Q: What does SevenNet-l3i5 (machine-learned potential) give for Ti$_{3}$Ni$_{4}$Ge$_{2}$Si$_{2}$ (Immm, No. 71)?
A: The mean atomic volume is 13.5 Å³ per atom.

Q: What does r2SCAN meta-GGA give for a neutral Pt vacancy (site 3 of 4) in Ta2Pt9Ag (P4/mmm) (24-atom cell, from the pure elements)?
A: The defect formation enthalpy ΔH$_{f}$ is 1.88 eV.

Q: What does HSE12s give for pseudobrookite Sc$_{2}$TiO$_{5}$?
A: The computed direct band gap is 5.481 eV.

Task: estimate the SevenNet-0 (machine-learned potential) result for a tantalum dopant on a tungsten site in WMo$_{5}$Co$_{7}$ (R3m, No. 160) (sublattice concentration 1/4).
Answer: substitution energy E$_{sub}$ -0.42 eV

Task: estimate the r2SCAN+SOC result for BaNb$_{4}$O$_{6}$ (P4/mmm, No. 123).
Answer: density of states N(E) averaged over approximately E$_{F}$ ± 0.4 eV 0.233 states/eV per atom

Task: estimate the HLE17 result for the (11-20) surface of CsBiSTe (R3m) (8.7 Å film).
Answer: ionisation energy 5.03 eV

Task: estimate the DFT (PBEsol) result for Zr$_{3}$Ti$_{5}$N$_{8}$ (R-3m, No. 166).
Answer: density of states N(E) averaged over approximately E$_{F}$ ± 0.4 eV 0.383 states/eV per atom, shear modulus (VRH average) 177.0 GPa, Hill Young's modulus E$_{H}$ 439.0 GPa, elastic stiffness constant C$_{11}$ 495.7 GPa, elastic stiffness constant C$_{12}$ 142.9 GPa and elastic stiffness constant C$_{13}$ 195.2 GPa

Task: estimate the MACE-MPA-0 (machine-learned potential) result for the (100) surface plane of SrRuIrSi$_{2}$ (I-4m2, No. 119) (slab thickness = 8.3 Å).
Answer: surface energy per unit area 1.59 J m⁻²

Q: What does BEEF-vdW give for MnCo2Al (Fm-3m)?
A: The density of states N(E) averaged over approximately E$_{F}$ ± 0.4 eV is 0.734 states/eV per atom, the spin polarization P close to the Fermi level is 57.85 % and the largest single-site spin moment (m$_{max}$) is 2.675 μB.

Q: What does DFT (PBEsol) give for Ga substituting for Ge in NbNiGe (I4/mmm) (1 in 10)?
A: The density of states N(E) averaged over approximately E$_{F}$ ± 0.4 eV is 0.638 states/eV per atom.

Q: What does DFT (PBEsol) give for a neutral Ru vacancy in HfRu3C (Pm-3m) (40-atom cell, from the pure elements)?
A: The defect formation enthalpy ΔH$_{f}$ is 2.07 eV.

Task: estimate the PET-MAD-S 1.6 (machine-learned potential) result for a neutral hafnium interstitial in HfTe (P-6m2, No. 187) (tellurium-rich, 36 atoms/cell).
Answer: defect formation enthalpy ΔH$_{f}$ 6.34 eV

Q: What does r2SCAN meta-GGA give for neutral yttrium on the gallium site (8-fold site) in Y$_{2}$Pt$_{4}$InGa$_{3}$ (P-4m2, No. 115) (supercell of 30 atoms)?
A: The mean radial displacement of the defect's first coordination shell (positive outward) is 0.094 Å and the displacement d$_{max}$ of the most displaced host atom is 0.165 Å.

Q: What does r2SCAN+rVV10 give for a neutral Se vacancy (site 1 of 4) in W3SnS4Se4 (Pm) (24-atom cell, from the pure elements)?
A: The defect formation enthalpy ΔH$_{f}$ is 0.91 eV.

Task: estimate the AM05 result for a lead dopant on a thallium site in Tl$_{2}$PdCl$_{3}$Br (Amm2, No. 38) (sublattice concentration 1/8).
Answer: computed largest spacing between adjacent energy levels near the Fermi level 0.756 eV and computed energy gap between occupied and unoccupied states 0.000 eV

Task: estimate the DFT (PBEsol) result for YPdAs (Pnma, No. 62).
Answer: mean atomic volume 18.6 Å³ per atom

Task: estimate the DFT (PBEsol) result for a silver dopant on a ruthenium site in Zr$_{2}$RuPd (P4/mmm, No. 123) (sublattice concentration 1/8).
Answer: density of states N(E) averaged over approximately E$_{F}$ ± 0.4 eV 0.854 states/eV per atom

Q: What does r2SCAN+rVV10 give for the (110) surface of Ni3Sn2Sb (Cmcm) (5.9 Å film)?
A: The E$_{vac}$ − E$_{F}$ is 4.54 eV.

In experiments on CuSiO3 (dehydrated dioptase, R-3), the band gap is 3.52 eV (powder, 300 K, UV-VIS reflectance).
Task: estimate the HSE06+D3(BJ) result for CuSiO$_{3}$ (copper metasilicate) (Pmma, No. 51) (remark: not the ground state; doubtful).
Answer: computed largest spacing between adjacent energy levels near the Fermi level 3.826 eV

Task: estimate the HSE06 hybrid DFT result for HfZrRuSi2 (C2/m).
Answer: density of states N(E) averaged over approximately E$_{F}$ ± 0.4 eV 0.313 states/eV per atom

Q: What does r2SCAN meta-GGA give for the (110) surface plane of Ti$_{3}$IrRh$_{2}$ (P4/mmm, No. 123) (slab thickness = 8.2 Å)?
A: The E$_{vac}$ − E$_{F}$ is 4.36 eV.

Q: What does r2SCAN meta-GGA give for the (100) surface plane of Bi$_{2}$Se$_{2}$Te (Immm, No. 71) (slab thickness = 12.7 Å)?
A: The surface energy per unit area is 0.22 J m⁻².

Task: estimate the rVV10 result for a 2D sheet of WMoS$_{3}$Se (C2/m, No. 12) (2 monolayers).
Answer: m$_{e}$* 0.53 m_0

Task: estimate the MS0 result for a (001) slab of Y$_{2}$NiSi$_{2}$ (around 9 Å in thickness, indices relative to the ordered structure's axes, outermost Y exchanged for La).
Answer: E$_{vac}$ − E$_{F}$ 2.15 eV